Calculated properties

Formula, Space group, System, measured, Method, Remark, Result
VNi3, P6_3/mmc, -, -, LDA, -, lowest q = 0 optical phonon frequency ν_opt (minus sign if imaginary) 152.5 cm-1
Li4NpO5, I4/m, -, "a = 6.7, c = 4.42 Å (298 K, powder neutron diffraction)", PBEsol, -, lattice constant a 6.648 Å; unit-cell parameter c 4.391 Å; volumetric mass density 5.901 g cm⁻³; average nearest-neighbour interatomic distance 2.021 Å
NpN, P63/mmc, -, -, PET-OMat-S (machine-learned potential), -, bulk modulus B0 147 GPa
NbCo4Pt, F-43m, -, -, MACE-MPA-0 (machine-learned potential), -, atomic volume 12.6 Å3/atom
W2Ru7Co, P3m1, +4.5% shear deformation between [1-100] and [0001], -, PET-OMat-S (machine-learned potential), -, strain energy per atom 10.32 meV per atom; shear component of the stress tensor 5.189 GPa
In4ZnS3, P2/c, -, -, PET-OMAD-S (machine-learned potential), -, E_form -0.32 eV per atom
C2ZnN2Se2, P2_1/c, -, -, r2SCAN+D3(BJ), -, E_form 0.20 eV per atom
PtNi4Zn, Cmmm, spins antiparallel between neighbouring (001) planes, -, PBEsol, doubtful, N(E) within ~0.2 eV of EF 1.672 states/eV per atom; max. atomic spin moment ms 0.000 μB; spin polarization ratio near the Fermi energy -53.04 %
CuAgIrBr6, R3, -, -, HSE06+D3(BJ), -, max. atomic spin moment ms 0.358 μB
quartz (SiO2), P3_121, -, "volume = 12.58 Å³/atom (298 K, diffraction)", non-SCC DFTB (tight binding), -, atomic volume 12.3 Å3/atom
Ti2InAl, P4/mmm, -, -, MACE-MPA-0 (machine-learned potential), -, C44 98.74 GPa; Poisson's ratio (Hill) 0.252; isotropic aggregate VP 5.926 km s⁻¹; vt (polycrystal) 3.412 km s⁻¹; Debye temperature from elastic constants 434.2 K
Ti2S2SeTe, Cm, P = 1 GPa, -, rev-vdW-DF2, -, lattice constant a 13.46 Å; b-axis lattice constant 3.447 Å; unit-cell parameter c 6.062 Å; volumetric mass density 4.813 g cm⁻³; average nearest-neighbour interatomic distance 2.484 Å; Ti-site bond length averaged over the 6 nearest neighbours 2.536 Å
CoPdAs, Pnma, -, -, PBEsol, -, N(E) within ~0.4 eV of EF 0.535 states/eV per atom; isotropic shear modulus μ (Hill approximation) 62.58 GPa; Young's modulus (Voigt–Reuss–Hill average) 169.8 GPa; structural energy difference relative to the P4/nmm form 30.54 meV per atom; Poisson's ratio (Hill) 0.357; isotropic aggregate VP 5.278 km s⁻¹
Co2PtSiGe, Amm2, P = 4 GPa, -, r2SCAN, -, N(E) within ~0.4 eV of EF 0.460 states/eV per atom; max. atomic spin moment ms 1.392 μB
TaCu3, Pmmn, -, -, PBEsol, doubtful, absorption index k at 193 nm 2.192
Nb3VAs4Te4, C2, P = 8 GPa, -, SevenNet-l3i5 (machine-learned potential), -, atomic volume 19.5 Å3/atom
SnS, I4/mmm, -, SnS (Pnma): volume = 24.54 Å³/atom (diffraction), PBEsol, -, atomic volume 25.6 Å3/atom
C12H16CdN2O8, C2/m, P = 4.5 GPa, -, HSE06+D3(BJ), -, "computed direct gap Eg,dir 4.582 eV; harmonic average of the effective mass of holes over crystal directions 2.478 m_e"
TaW4Mo4, I4/mmm, -, -, PBEsol, -, C33 516.5 GPa; C44 126.0 GPa; Poisson's ratio (Hill) 0.293; isotropic aggregate VP 5.610 km s⁻¹; vt (polycrystal) 3.034 km s⁻¹; Debye temperature from elastic constants 402.6 K
RbLiSe, P4/nmm, "ε_[100] = -2.4%, uniaxial", -, rev-vdW-DF2, -, strain energy per atom 1.885 meV per atom; uniaxial stress σ (positive in tension) -0.965 GPa
SrCaAgMg, P-1, -, -, PBEsol, -, volumetric mass density 3.568 g cm⁻³; average nearest-neighbour interatomic distance 3.035 Å; lattice constant a 7.789 Å; b-axis lattice constant 7.835 Å; unit-cell parameter c 8.748 Å
Hf3Ge2, P4/mbm, "-3.6% biaxial strain in the (001) plane, other dimensions held", "unstrained Hf3Ge2 (P4/mbm): band gap = 0 eV (metallic, no gap)", HSEsol+SOC, -, computed band gap 0.00 eV
Rb2MgHgF6, Fm-3m, -, -, r2SCAN, -, computed band gap 3.73 eV
NaC9H7O7, P-1, "ε_[001] = -1%, uniaxial", -, r2SCAN, -, static relative permittivity 4.3
Cs2SeCl2Br4, I4/mmm, -, -, HSE06, -, "computed direct gap Eg,dir 3.157 eV"
HfZr2Co9, R-3m, +1% biaxial strain in the (0001) plane, -, PBEsol, -, computed band gap 0.00 eV
C23H25NO4, P-1, -, -, PET-MAD-S 1.6+D3(BJ) (machine-learned potential), -, lowest q = 0 optical phonon frequency ν_opt (minus sign if imaginary) 39.31 cm-1
HfTi2V2N5, R3m, -, -, r2SCAN, -, volumetric mass density 7.735 g cm⁻³; average nearest-neighbour interatomic distance 2.110 Å; lattice constant a 3.018 Å; unit-cell parameter c 36.44 Å; V-site bond length averaged over the 6 nearest neighbours 2.099 Å
SrAuO2, R-3m, -, -, r2SCAN-L, -, atomic volume 20.1 Å3/atom
Pb2Sn6Se7S, Cm, -, -, PBEsol, doubtful: the gap is so narrow that the bands may be inverted, harmonic average of the effective mass of holes over crystal directions 0.088 m_e
Sc2VAsO8, I-4, "ε_[001] = +2%, uniaxial", -, r2SCAN, -, electron effective mass 3.45 m_e
La3Sn4Ge2, C2/m, -, -, OFR2, doubtful: it includes the strain energy of another functional's geometry, E_form -0.64 eV per atom